At the SevenNet-0 (machine-learned potential) level, V4Mn7NiGa4 (space group P-43m, no. 215) shows a ΔEf of -0.26 eV atom⁻¹.
According to HSE06, a (100)-oriented surface of KFeAgF6 (space group C2, no. 5) (thickness t = 8.8 Å) has a surface energy σ of 0.31 J/m².
According to PBEsol, a (11-20)-oriented surface of CaPuO4 (space group R-3m, no. 166) (thickness t = 5.8 Å) has a surface energy σ of 0.94 J/m².
According to PBEsol, a (010)-oriented surface of BaCaSn (space group Pnma, no. 62) (thickness t = 10.5 Å) has an E_vac − E_VBM of 2.95 eV.
According to HSEsol, a (100)-oriented surface of ZnTe (space group Pmmn, no. 59) (thickness t = 8.6 Å) has a calculated VBM–CBM gap of 2.60 eV. In the lab, bulk ZnTe (F-43m) shows a band gap of 2.26 eV.
At the r²SCAN level, a thin (100)-oriented layer of BaPd2Sb2 (thickness ≈ 7 Å) shows an electron work function of 3.77 eV.
According to EV93, v_Ni^{0} in MnNiF6 (space group R-3, no. 148) (supercell of 32 atoms) (remark: doubtful: the moment doesn't fit the electron count, so bands are partly filled on this k-mesh) has a M_tot per cell of 17.41 μ_B and a maximum site-projected spin moment of 2.841 μ_B.
According to rVV10, Cu_i^{0} in NbCl2BrI (space group Immm, no. 71) (supercell of 30 atoms) has a M_tot per cell of 1 μ_B and a maximum site-projected spin moment of 0.173 μ_B.
At the TM level, Sn_Mg (site 4 of 4) in Ba3SrMg8 (space group R3m, no. 160) (1-in-32 replacement) shows a density of states N(E) averaged over approximately EF ± 0.4 eV of 0.839 states/eV per atom.
According to SevenNet-l3i5 (machine-learned potential), Fe_Ir in Nb2Ir2GaBi (space group Fdd2, no. 43) (1-in-8 replacement) has a substitutional energy of 0.47 eV.
At the MACE-MPA-0 (machine-learned potential) level, Sc2Zr6SO (space group Fm-3m, no. 225) shows a cell volume per atom of 21.0 Å³/atom.
According to r²SCAN, a (11-20)-oriented surface of CoCu3 (space group P-6m2, no. 187) (thickness t = 6.2 Å) has a surface energy σ of 1.94 J/m².
According to HSE06, ZnAl2O4 spinel (space group Fd-3m, no. 227) has a calculated largest eigenvalue gap in the neighborhood of the Fermi level of 5.981 eV and a calculated occupied-unoccupied gap of 5.981 eV.
At the r²SCAN+SOC level, Ta3Al2C (space group P4_132, no. 213) shows a ΔEf of -0.55 eV atom⁻¹.
At the r²SCAN level, a neutral Au-on-Al antisite in Au2Al (space group I41/amd) (30-atom cell) shows a density of states N(E) averaged over approximately EF ± 0.4 eV of 0.307 states/eV per atom.
According to r²SCAN+rVV10, the (001) surface of Y5NiSe4 (space group I4/m) (11.4 Å film) has a surface energy σ of 0.84 J/m².